Simulation summary

Calculations on PbB2GeO6 (R-3, no. 148) (-1.5% biaxial strain in the (0001) plane) with SevenNet-0 (machine-learned potential) yield an energy relative to the unstrained cell of 3.585 meV/atom and a mean in-plane stress, positive in tension of -3.314 GPa.

Calculations on SiO2 (Ima2) (-3.6% biaxial strain in the (001) plane) with DFT (PBEsol) yield a lattice constant a of 9.474 Å, a lattice constant b of 8.328 Å, a lattice constant c of 5.140 Å, a density of 1.968 g/cm³, a mean distance to the nearest neighbour of 1.611 Å and a shortest distance from O to its first shell of neighbours of 1.602 Å. Measurements on unstrained SiO2 (amorphous, fused quartz fiber) find a density of 2.2 g/cm³.

Calculations on TiSiO4 (Cmmm) (+1% biaxial strain in the (001) plane, other dimensions held) with DFT (PBE) yield a mean electron effective mass of 0.81 electron masses.

With RPBE, we obtain for HfTiVN3 (P3m1, no. 156) a formation energy of -1.50 eV per atom.

Calculations on Ta6TiSiC4 (P-6m2, no. 187) with DFT (PBE) yield a density of states within about 0.4 eV of the Fermi level of 0.577 states/eV per atom.

Calculations on Pb3ZnO4 (P4/mmm) with DFT-LDA yield a formation energy of -1.10 eV per atom.

Calculations on calcite-type VBO3 (R-3c) with DFT (PBEsol) yield a density of states within about 0.2 eV of the Fermi level of 0.420 states/eV per atom and a spin polarisation near the Fermi level of 100 %.

With DFT (PBE), we obtain for AlGaNP (Pc, no. 7) a volume of 15.7 Å³ per atom.

Calculations on ScBiO3 (Cc, no. 9) (-3.6% biaxial strain in the (100) plane) with DFT (PBEsol) yield a lattice constant a of 10.01 Å, a lattice constant b of 5.575 Å, a lattice constant c of 9.661 Å, a density of 7.789 g/cm³, a mean distance to the nearest neighbour of 2.088 Å and a shortest distance from O to its first shell of neighbours of 2.050 Å.

With DFT (PBEsol), we obtain for wurtzite AlN (P63mc) (remark: without LO-TO splitting) a highest zone-center phonon frequency of 715 cm⁻¹. In experiments on AlN (F-43m), the highest zone-centre phonon is 646 cm⁻¹ (film, infrared spectroscopic ellipsometry).

With DFT (PBE), we obtain for Zr2Mo2InTe8 (Imm2) (+0.5% biaxial strain in the (001) plane) a net magnetic moment of 0.05 μB per atom.

With DFT (PBEsol), we obtain for SnSi3O8 (P3m1, no. 156) a volume of 19.9 Å³ per atom.

With PET-OMat-S (machine-learned potential), we obtain for InGa3P2As2 (Amm2, no. 38) a formation energy of -0.31 eV per atom.

With PBEsol+D3(BJ), we obtain for Mg2CdHgTe4 (Cm, no. 8) a calculated smallest direct gap of 0.995 eV.

Calculations on Fe (elemental iron) (Im-3m, no. 229) (-1.6% biaxial strain in the (001) plane) with DFT-LDA yield a net magnetic moment of 1.95 μB per atom. When unstrained Fe (Im-3m) is measured, the saturation moment per atom is 2.22 μB (bulk).

Calculations on VSnS4 (Cmmm, no. 65) with DFT (PBEsol) yield a lattice constant a of 8.041 Å, a lattice constant b of 8.058 Å, a lattice constant c of 3.734 Å, a density of 4.090 g/cm³ and a mean distance to the nearest neighbour of 2.373 Å.